Ba3ZnO [Pm-3m] by SCAN => density of states within about 0.2 eV of the Fermi energy 0.932 states/eV per atom
COZr2 [R-3m, rhombohedral], under 6 GPa by r2SCAN+rVV10 => density of states within about 0.2 eV of the Fermi energy 0.276 states/eV per atom, mean Fermi speed 6.924 10⁵ m/s, polarization-averaged intraband plasma energy 6.134 eV, ħω_p,ab 6.993 eV, Drude ħω_p (c-axis component) 3.884 eV, direction-averaged ρλ 11.49 10⁻¹⁶ Ω m²
B2CoNiY [I-4m2, tetragonal] by r2SCAN+rVV10 => atomic volume 12 Å3/atom
rock-salt ZrN [Fm-3m], +0.8% biaxial strain in the (110) plane by r2SCAN+SOC => density of states within about 0.2 eV of the Fermi energy 0.325 states/eV per atom, mean Fermi speed 10.27 10⁵ m/s, polarization-averaged intraband plasma energy 8.775 eV, direction-averaged ρλ 6.819 10⁻¹⁶ Ω m² [measured: ZrN (Fm-3m): plasma energy 8.07 eV (film, 295 K, Drude-Lorentz fit to published optical spectra)]
Ba2HfO4 [I4/mmm] by r2SCAN (remark: doubtful) => Tr(κL)/3 at 300 K 4.432 W/m-K, lattice contribution to the thermal conductivity normal to the c axis at 300 K 4.966 W/m-K, c-axis lattice thermal conductivity at 300 K 3.365 W/m-K, Tr(κL)/3 at 300 K with zero isotopic mass variance 4.442 W/m-K
LiMg3O4Rb [Cm, monoclinic] by r2SCAN (remark: without LO-TO splitting) => highest optical phonon frequency at Γ 631 cm-1
Gd3Rb2TlS6 [C2/m] by r2SCAN => B0 46 GPa
GaSrY [P4/nmm, tetragonal] by HISS+SOC => density of states within about 0.2 eV of the Fermi energy 0.175 states/eV per atom
Sc3Ti2GaCo6 [Immm] by r2SCAN (remark: doubtful) => Ga–neighbour distance averaged over the 8 closest atoms 2.678 Å
Hf3P4Ti [P3m1, trigonal] by SevenNet-l3i5 (machine-learned potential) => wavenumber of the lowest-lying optical phonon at the Brillouin zone centre (negative if imaginary) 70.77 cm-1
VW2 [C2/m, monoclinic] by RPA@r2SCAN => ΔEf -0.1 eV atom⁻¹
AgAl3Ir2Zr3 [P-62m, hexagonal] by TM => ΔEf -0.7 eV atom⁻¹